Calculations on bcc Ta with DFT (PBEsol) yield a volume per atom of 17.7 Å³/atom. When Ta (Im-3m) is measured, the volume is 18.06 Å³/atom (diffraction).
With optB88-vdW, we obtain for cubic SrTiO3 (Pm-3m) a volume per atom of 12.2 Å³/atom. In the lab, it shows a volume of 11.91 Å³/atom (diffraction).
Calculations on rutile SnO2 ((001) in-plane biaxial strain of -1.6%) with DFT (r2SCAN) yield a volume per atom of 11.8 Å³/atom. Experimentally, unstrained SnO2 (P42/mnm) has a volume of 11.91 Å³/atom (diffraction).
Calculations on PbNdZnTaO6 (F-43m) (at 15 GPa) with DFT (PBE) yield a volume per atom of 12.1 Å³/atom.
With DFT (PBE), we obtain for the lead titanium tin oxide PbTi2SnO6 (P4/mmm) (under 3 GPa) a volume per atom of 12.2 Å³/atom.
With DFT (PBE), we obtain for intermetallic CuAl (Pm-3m) a volume per atom of 13.4 Å³/atom. When CuAl (C2/m) is measured, the volume is 14.03 Å³/atom (diffraction).
Calculations on Ta4Ni2C (Fd-3m) with DFT (PBE) yield a volume per atom of 14.2 Å³/atom.
Calculations on C15 ZrV2 (Fd-3m) with DFT (r2SCAN) yield a volume per atom of 16.4 Å³/atom. Experiment gives it a volume of 17.23 Å³/atom (diffraction).
Calculations on Zr3GeO8 (Amm2) with rigid-ion Morse (force field) yield a volume per atom of 10.8 Å³/atom. In experiments on Zr3GeO8 (I-42m), the volume is 10.91 Å³/atom (diffraction).
Calculations on intermetallic Ag3CuIn8 (C222) (-1.6% uniaxial deformation along [100]) with PET-OMat-S (machine-learned potential) (remark: doubtful: it relaxed to a cell whose proportions differ from the given one's by over 8%) yield a volume per atom of 22.6 Å³/atom.
With DFT (PBEsol), we obtain for intermetallic LaBi2 (Cmce) ((010) in-plane biaxial strain of +2%) a volume per atom of 32.8 Å³/atom.
Calculations on monoclinic ZrO2 (P2_1/c) with PET-OMat-S (machine-learned potential) yield a volume per atom of 12.0 Å³/atom. In the lab, it shows a volume of 11.70 Å³/atom (diffraction).
Calculations on the tungsten chromium oxide W3CrO12 (P4mm) (under 4 GPa) with PET-OMat-S (machine-learned potential) yield a volume per atom of 13.7 Å³/atom.
Calculations on LaRu2P2 (I4/mmm) with PET-OMat-S (machine-learned potential) yield a volume per atom of 17.8 Å³/atom.
Calculations on hexagonal WO3 (P6/mmm) with PET-MAD-S 1.6 (machine-learned potential) yield a volume per atom of 14.9 Å³/atom. In the lab, it shows a volume of 14.99 Å³/atom (diffraction).
With DFT (PBE), we obtain for intermetallic Cu2Pt3 (P-3m1) a volume per atom of 15.3 Å³/atom.